Calculated properties

Within GGA-PBEsol, rutile-type ruthenium dioxide (uniaxially strained by -1% along [001]) is found to have a density of states within about 0.2 eV of the Fermi level of 0.586 states/eV per atom, a Drude plasma energy (mean over directions) of 3.682 eV, a Drude plasma energy (in the basal plane) of 3.673 eV, a Drude plasma energy (along c) of 3.699 eV, a resistivity times mean free path, ρλ (mean over directions) of 11.41 10⁻¹⁶ Ω m² and a resistivity times mean free path, ρλ (in the basal plane) of 11.71 10⁻¹⁶ Ω m². Measurements on RuO2 (P42/mnm) find a plasma energy of 3.16 eV (in the basal plane, for light polarised along a, at 10 K and at room temperature, from optical reflectivity, on a single crystal). Measurements on unstrained RuO2 (P42/mnm) find a plasma energy of 5.22 eV (Drude term of Drude-Lorentz fit, bulk).
Within optB88-vdW, trigonal RuIrAgCu in P3m1 is found to have a density of states within about 0.2 eV of the Fermi level of 0.821 states/eV per atom and a mean Fermi velocity of 4.466 10⁵ m/s.
Within GGA-PBEsol, rhombohedral WTiC in R3m is found to have a density of states within about 0.2 eV of the Fermi level of 0.686 states/eV per atom, a mean Fermi velocity of 2.684 10⁵ m/s, a Drude plasma energy (mean over directions) of 3.228 eV, a Drude plasma energy (in the basal plane) of 3.134 eV, a Drude plasma energy (along c) of 3.407 eV and a resistivity times mean free path, ρλ (mean over directions) of 13.19 10⁻¹⁶ Ω m².
orthorhombic NbWMo2 in Cmmm was studied in DFT-LDA, where its density of states within about 0.2 eV of the Fermi level equals 0.457 states/eV per atom and its mean Fermi velocity equals 7.571 10⁵ m/s.
Within r²SCAN, rhombohedral In2NP in R3m is found to have a density of states within about 0.2 eV of the Fermi level of 0.095 states/eV per atom.
trigonal TiMoC in P3m1 was studied in GGA-PBE, where its density of states within about 0.2 eV of the Fermi level equals 0.620 states/eV per atom and its mean Fermi velocity equals 2.048 10⁵ m/s.
Within GGA-PBE, cubic gold (Au) in Fm-3m is found to have a density of states within about 0.2 eV of the Fermi level of 0.294 states/eV per atom, a mean Fermi velocity of 13.12 10⁵ m/s, a shear modulus (Hill average) of 20.73 GPa, a Young's modulus (Hill average) of 59.37 GPa, an elastic constant C11 of 162.1 GPa and an elastic constant C12 of 138.5 GPa. As measured, Au (Fm-3m) has a shear modulus of 28 GPa (hard), a Young's modulus of 80 GPa, a C11 of 191 GPa (cubic, single crystal, 298 K, adiabatic) and a C12 of 157 GPa (fcc, single crystal, 298 K).
Within r²SCAN, tetragonal TiGe3 in I4/mmm is found to have a density of states within about 0.2 eV of the Fermi level of 0.567 states/eV per atom and a mean Fermi velocity of 5.410 10⁵ m/s.